At the PBEsol level, the (001) face of Rh3Te4 in C2/m (thickness t = 17.8 Å) shows an average nearest-neighbor distance ⟨d_NN⟩ of 2.592 Å, a slab thickness d between the centres of the outermost atoms of 16.89 Å and a min. internuclear distance of 2.547 Å.
At the PBEsol level, Hf4C3N in Cmmm shows a density of states within about 0.4 eV of the Fermi energy of 0.178 states/eV per atom.
At the PBEsol level, a neutral vacant oxygen site (Va_{O}) (next to 1 Sb and 2 V) in SbVO4 in I-4m2 (24-atom supercell, referenced to the pure elements) (remark: doubtful) shows a defect formation enthalpy ΔH_f of 3.36 eV.
At the PET-OMat-S (machine-learned potential) level, the (11-20) face of CaMn2P2 in P-3m1 (thickness t = 7.5 Å) shows an E_surf of 1.14 J m⁻².
According to PBE+D3, the (001) surface of ZnSn2O5 in Cmcm (10.4 Å film) has an ionization potential of 6.57 eV.
According to PET-OMAD-S (machine-learned potential), the (100) face of Ba3LaAs2 in Immm (thickness t = 9.3 Å) has an E_surf of 0.29 J m⁻².
As measured, CuSbS2 (chalcostibite, Pnma) has a density of 4.95 g/cm³. According to PBEsol, CuSbS2 in Pmn21 has a unit cell dimension a of 3.873 Å, a length of lattice vector b of 10.78 Å, a cell parameter along the c axis of 3.873 Å, a theoretical density of 5.121 g/cm3, an average nearest-neighbor distance ⟨d_NN⟩ of 2.402 Å and a min. internuclear distance of 2.245 Å.
According to r2SCAN, a chlorine-on-oxygen substitution (Cl_{O}) in CsO in Immm (site fraction 1/16) has a unit cell dimension a of 4.282 Å, a length of lattice vector b of 6.773 Å, a cell parameter along the c axis of 7.761 Å, a mean separation between the doped site and its nearest neighbour (NN) of 3.143 Å and a volume change per atom of 6.437 %.
At the SCAN level, In3PAs2 in Imm2 (remark: doubtful: the gap is so narrow that the bands may be inverted) shows a m_e* of 0.02 m_e.
At the PBE level, the (001) surface of reidite (ZrSiO4) in I41/a (5.2 Å film) shows an electron affinity (EA) of 3.40 eV.
At the PBE0@PBE level, the (100) face of YTeF in P4/nmm (thickness t = 8.1 Å) shows a theoretical energy band gap of 2.85 eV.
In the lab, OsS2 (Pa-3) shows an optical gap of 2.0 eV (300 K, direct). At the HSE06 level, OsS2 in Pnnm shows a theoretical energy band gap of 0.97 eV.
At the PBE level, a (001)-oriented film of LaSe (thickness t ≈ 9 Å) shows a work function of 2.36 eV.
According to PET-OMat-S (machine-learned potential), CoPtGeSi in P21 has a lowest optical phonon frequency at Γ (imaginary shown as negative) of 68.04 cm⁻¹.
According to PET-OMAD-S (machine-learned potential), ZrSnS4 in Imma has a lowest optical phonon frequency at Γ (imaginary shown as negative) of 36.16 cm⁻¹.
According to PBE, TaNb3V2N6 in P3m1 has a ΔE_f of -1.12 eV/atom.
According to SevenNet-l3i5 (machine-learned potential), Si2SnGe in Cm has a V/N of 25.0 Å^3/atom.
According to PBEsol, cotunnite-type ZrO2 in Pnma has a m_e* of 1.04 m_e.
According to PBEsol, the (001) face of CuAu2 in C2/c (thickness t = 6.8 Å) has a work function of 5.15 eV.
At the r2SCAN+rVV10 level, HfZrS4 in P2/m (remark: doubtful: it includes the strain energy of another functional's geometry) shows a ΔE_f of -1.87 eV/atom.
According to PET-OMat-S (machine-learned potential), the (010) face of Nb2AsP in Imm2 (thickness t = 5.1 Å) has an E_surf of 2.36 J m⁻².
At the PBE level, Cs2Y2Cd2TeSe5 in Amm2 shows a m_e* of 0.24 m_e.
At the PBEsol level, Sc3InAlN5 in Imm2 shows a V/N of 11.0 Å^3/atom.
According to PET-OMat-S (machine-learned potential), the (110) face of chalcopyrite CuGaS2 (thickness t = 5.6 Å) has an E_surf of 0.41 J m⁻².
According to WC, a (001)-oriented film of MgO (about 10 Å thick, with germanium in place of the outermost magnesium) has an electron affinity (EA) of 3.03 eV.
Measurements on GaTe0.5Se0.5 (alloy, monoclinic, C2/m) find a band gap of 1.8 eV (nanostructure, photoluminescence). At the HSE06@PBE level, a freestanding sheet of Ga2TeSe in R3m (N = 2 layers) shows a theoretical minimum vertical band gap of 1.563 eV.
At the r2SCAN level, an arsenic-on-tellurium substitution (As_{Te}) (site 4 of 4) in Mo4SSe3Te4 in P3m1 (site fraction 1/12) shows a theoretical energy separation between the highest filled and lowest empty states of 0.000 eV.
According to LDA, a chlorine-on-oxygen substitution (Cl_{O}) (site 1 of 2) in KO in P-62m (site fraction 1/18) has a total magnetization of the cell of 1 μB and a largest on-site spin moment of 0.170 μB.
At the PBEsol level, a neutral interstitial copper atom (Cu_{i}) in HfGeZrTiO8 in C2 (24-atom supercell, referenced to the pure elements) (remark: doubtful: it relaxed to a cell whose proportions differ from the given one's by over 8%) shows a defect formation enthalpy ΔH_f of 4.71 eV.
According to r2SCAN, HfTi2N3 in P-3m1 has a density of states within about 0.4 eV of the Fermi energy of 0.362 states/eV per atom.
According to PBEsol, the (10-10) face of LuS in P63/mmc (thickness t = 9.4 Å) has an E_surf of 1.01 J m⁻².
At the PBE+D3(BJ) level, In2AlGaTe4 in P3m1 shows a theoretical density of 5.358 g/cm3, an average nearest-neighbor distance ⟨d_NN⟩ of 2.701 Å, a unit cell dimension a of 4.190 Å, a cell parameter along the c axis of 17.05 Å, an average nearest-neighbor distance around Ga (CN = 4) of 2.658 Å and an average nearest-neighbor distance around Al (CN = 4) of 2.650 Å.